{"formula": "rock-salt InN", "sg": "Fm-3m", "case": "+2.25% shear strain between [110] and [001]", "lab value": "InN (F-43m): highest zone-centre phonon 457 cm⁻¹ (film, Raman scattering)", "xc": "MACE-MPA-0 (machine-learned potential)", "remark": "without LO-TO splitting", "highest optical phonon frequency at Γ [cm⁻¹]": 213}
{"formula": "HfS8Ti3", "sg": "R-3m", "xc": "r2SCAN", "remark": "doubtful: the cell and its end members may not have kept one structure", "ΔE_mix vs. Fd-3m TiS2 and Fd-3m HfS2 [meV per atom]": 8.301}
{"formula": "MoNi5", "sg": "Cmmm", "xc": "r²SCAN+rVV10", "ΔE_f [eV per atom]": 0.0}
{"formula": "Ni3Sn", "sg": "P63/mmc", "case": "-0.8% biaxial strain in the (10-10) plane", "lab value": "unstrained Ni3Sn (hexagonal, P63/mmc): a = 5.286, c = 4.249 Å", "xc": "r2SCAN", "lattice parameter c [Å]": 4.175, "D_calc [g/cm³]": 9.855, "⟨d_NN⟩ [Å]": 2.526, "shortest Sn–X distance (X in the first shell) [Å]": 2.603, "maximum first-shell Sn–neighbour separation r_max [Å]": 2.633, "ε_zz (z normal to the (10-10) plane) [%]": 0.691}